formula; space group; system; method; remark; result; observed
hexagonal CuAgZr; P-6m2; neutral V_{Zr}, 36-atom supercell; HISS; -; DOS within ~0.4 eV of EF 0.541 states/eV per atom; -
monoclinic Sn4GeSe10; C2/m; -; r²SCAN+D3(BJ)-ATM; -; atomic volume 25.9 Å³ per atom; -
Ga5Al3P8; Pm; neutral P vacancy (site 3 of 8), 32-atom cell; DFT-HSE06; -; theoretical max. energy gap near EF 0.550 eV; -
monoclinic SiGe8C; Cm; -; PET-MAD-S 1.6 (machine-learned potential); -; atomic volume 20.4 Å³ per atom; -
delafossite silver aluminate; R-3m; Ta_{Ag}, 1 out of 7; HISS; doubtful; theoretical max. energy gap near EF 1.306 eV; undoped AgAlO2 (3-layer polytype, R-3m): band gap 3.2 eV (powder, diffuse reflectance)
tetragonal Sc6C2Bi3; I4/mmm; -; DFT-HSE06; -; theoretical E_gap 0.00 eV; -
L10 NiCo; P4/mmm; -; DFT (LDA); -; "DOS within ~0.4 eV of EF 1.251 states/eV per atom; spin polarization near EF -63.09 %; maximum spin magnetic moment on a single atom 1.625 μ_B"; NiCo (Fm-3m): ordered moment 1.8 μB (for Co, neutron diffraction)
cubic KSbO3 (potassium metaantimonate); Fd-3m; Ti_{Sb}, 1 out of 8; DFT-r2SCAN; -; "net spin magnetization integrated over the cell 0.999 μ_B; maximum spin magnetic moment on a single atom 0.128 μ_B"; -
tetragonal Cu4Ni4Sr3; I-42m; Au_{Cu}, 1 out of 12; HISS; -; DOS within ~0.4 eV of EF 0.202 states/eV per atom; -
tetragonal ZnRh3La2Si4; P-4m2; -; r²SCAN+rVV10; -; DOS within ~0.4 eV of EF 0.586 states/eV per atom; -
orthorhombic MgCa2PAs; Cmc21; -; DFT-HSE06; -; theoretical E_gap 2.06 eV; -
CsLaTe2; R-3m; -; r²SCAN+D3(BJ)-ATM; -; average electron effective mass 0.55 m₀; -
Ti3InN; C2/m; (010) surface, 6.2 Å film; DFT-HSE06; doubtful: it includes the strain energy of another functional's geometry; γ_surf 1.74 J/m^2; -
Li2CoSnS4; Pc; -; PBEsol+DMFT; -; "largest screened d-shell local moment in the paramagnetic phase 2.810 μ_B; largest equal-time local magnetic moment of any d shell 2.853 μ_B"; -
tetragonal PdSc2Mg2(110) slab; I4/mmm; 9.2 Å thin film; r²SCAN-L; -; work function 3.44 eV; -
4H-silicon carbide; -; Na_{Si} (site 2 of 2), 1 out of 16; mBJ; -; "net spin magnetization integrated over the cell 1 μ_B; maximum spin magnetic moment on a single atom 0.168 μ_B"; -
LiSrBO3; P21/c; Si substituting for B, 1 in 4; DFT-PBEsol; -; ΔE_sub 1.92 eV; -
orthorhombic CoIr2W; Amm2; neutral V_{W} (site 2 of 2), 32-atom supercell; DFT-PBEsol; -; "mean radial shift ⟨Δr⟩ of the defect's first neighbours (negative if inward) -0.006 Å; maximum host-atom displacement 0.041 Å"; -
monoclinic Sn2Ag3Cu3Sb2; Pm; -; DFT-PBEsol; doubtful: the cell and its end members may not have kept one structure; energy relative to the composition-weighted average of Ag3SnSb and Cu3SnSb in their P21/m forms 20.18 meV atom⁻¹; -
YCo2P2; P-3m1; neutral P vacancy, 30-atom cell; DFT-PBEsol; -; DOS within ~0.4 eV of EF 0.714 states/eV per atom; -
Pb2CaBr6; -; 2D form; DFT-HSE06; -; "theoretical max. energy gap near EF 4.010 eV; theoretical energy gap between occupied and unoccupied states 4.010 eV"; -
monoclinic GaInYN3(100) slab; P21; 10.6 Å thin film; DFT-HSE06; -; theoretical minimum direct energy gap 2.573 eV; -
orthorhombic Al4P3As; Amm2; neutral V_{As}, 32-atom supercell; DFT-HSE06; doubtful; theoretical energy gap between occupied and unoccupied states 0.354 eV; -
β-TaNO; P21/c; (110) surface, 3.5 Å film; DFT-HSE06; -; "mean nearest-neighbor separation 1.910 Å; distance between the top and bottom atomic planes of the slab 2.387 Å; min. internuclear distance 1.866 Å"; -